r2SCAN meta-GGA predicts that MgNi₂P₂ (Fmmm) has a mean density of states in a window of roughly ±0.4 eV centred on EF of 0.410 states/eV per atom.

GGA-PBEsol predicts that B2 CoGa has a mean density of states in a window of roughly ±0.2 eV centred on EF of 0.703 states/eV per atom and a ⟨vF⟩ of 2.539 10⁵ m/s.

PET-OMat-S (machine-learned potential) gives inverse Heusler Fe₂NiSi (remark: without LO-TO splitting) a maximum zone-center phonon frequency (no LO-TO splitting) of 299 cm-1.

HSE06 hybrid DFT predicts that IrAlO₄ (Cmmm) has a calculated band-gap energy of 0.0 eV.

PET-OMat-S (machine-learned potential) predicts that L21 Co₂MnGa has a lowest ω_opt(Γ) (< 0 if imaginary) of 225.1 cm-1.

r²SCAN+D3(BJ) gives BaSrLu₂Se₆ (Cm) (remark: doubtful: it includes the strain energy of another functional's geometry) a formation energy from the elements of -1.9 eV/atom.

Measurements on unstrained BaO2 (CaC2 type, I4/mmm) find a = 5.384 Å (larger face-centred tetragonal cell). Measurements on unstrained BaO2 (tetragonal, I4/mmm) find a density of 5.43 g/cm³. r2SCAN meta-GGA predicts that tetragonal BaO2 (I4/mmm) (+0.75% uniaxial strain along [001]) has a unit cell dimension a of 3.805 angstrom, a mass density of 5.620 g/cm3, a mean distance to the closest neighbouring atom of 1.893 angstrom, a largest Ba–ligand distance in the first coordination shell of 2.791 angstrom and an average transverse strain of -0.130 %.

SevenNet-0+D3(BJ) (machine-learned potential) predicts that HfPdGe (F-43m) has a vL (polycrystal) of 3.950 km/s, a polycrystalline shear wave velocity of 1.308 km/s and an elastic-constant Debye temperature TD of 167.2 K.

HSE06 hybrid DFT gives SnGe₂ (P3̄m1) a mean density of states in a window of roughly ±0.2 eV centred on EF of 0.029 states/eV per atom.

r2SCAN meta-GGA predicts that TiCo₅ (P6̄2m) (remark: doubtful) has a volume per atom of 11 A^3/atom.

HSE06 hybrid DFT predicts that PtAl4Si (R-3m) (remark: doubtful: it includes the strain energy of another functional's geometry) has a formation energy from the elements of -0.5 eV/atom.

vdW-DF2 predicts that GeZr₂S₃Se₃ (P3m1) has a lowest ω_opt(Γ) (< 0 if imaginary) of 17.12 cm-1.

PBE0 predicts that Ga₃AlSb₂As₂ (Pm) has a calculated band-gap energy of 1.5 eV.

HSEsol gives MnRh2Ga (Fm-3m) (-0.75% uniaxial strain along [001]) a calculated band-gap energy of 0.0 eV.

HSEsol predicts that Mg₂Sb₂O₇ (C2/m) has a lowest ω_opt(Γ) (< 0 if imaginary) of 74.97 cm-1.

BEEF-vdW gives TiNb2Al (P42/mmc) a volume per atom of 17 A^3/atom.

GGA-PBEsol gives ordered Zr₀.₂₅Ti₀.₇₅S₂ (R3̄m) a volume per atom of 20 A^3/atom.

HISS predicts that In₂Ga₄AlP₇ (Imm2) (+2% uniaxial strain along [100]) has a calculated smallest valence-to-conduction band gap at the same k-point of 2.129 eV.

As measured, HfSi2 (Cmcm) has a volume of 16.23 Å³/atom (diffraction). CHGNet 0.3.0 (machine-learned potential) gives C49 HfSi2 (Cmcm) a volume per atom of 16 A^3/atom.

HSE06 hybrid DFT gives B2NP (P-4m2) (+3% biaxial strain in the (110) plane, other dimensions held) a calculated band-gap energy of 2.0 eV.

GGA-PBEsol gives CuAgMnSbS₄ (I4̄) a volume per atom of 21 A^3/atom.

rVV10 predicts that TiS₂ (P6₃mc) (remark: without LO-TO splitting) has a maximum zone-center phonon frequency (no LO-TO splitting) of 370 cm-1.

r²SCAN+SOC gives Sn₄Zn₂S₃Se₃ (P3m1) (remark: doubtful: the gap is so narrow that the bands may be inverted) a conduction-band effective mass of 1.03 m₀.

vdW-DF-C09 predicts that BaCdAu₂Ag (F222) has a volume per atom of 24 A^3/atom.

PET-MAD-S 1.6 (machine-learned potential) gives LaYO₃ (P3̄m1) (-1% uniaxial strain along [0001]) a volume per atom of 15 A^3/atom.

HSE06+D3(BJ) gives InGa₃Te₂S₂ (P3m1) (at 3 GPa) a calculated band-gap energy of 0.6 eV.

PBEsol+U+D4 predicts that CaCu₂SiSe₄ (I4̄2m) (on the lattice of CaCu2SiS4) has a calculated smallest valence-to-conduction band gap at the same k-point of 1.824 eV.

rVV10 predicts that HfPt₂Se₅Te (Cm) (remark: doubtful: the gap is so narrow that the bands may be inverted) has a direction-averaged hole mass mh (harmonic mean) of 0.626 m₀.

DFT-LDA predicts that IrAgCu2 (P4/mmm) has a compression modulus of 214 GPa.

SevenNet-l3i5 (machine-learned potential) gives Ga₂Al₃P₃N₂ (R3m) a lowest ω_opt(Γ) (< 0 if imaginary) of 65.54 cm-1.

r2SCAN meta-GGA gives Sc₃TiGa₂Co₆ (Immm) a unit cell dimension a of 4.192 angstrom, a lattice parameter b of 6.003 angstrom and a lattice constant c of 12.60 angstrom.

r2SCAN meta-GGA predicts that ordered In₀.₂₅Al₀.₇₅P (Amm2) has a volume per atom of 22 A^3/atom.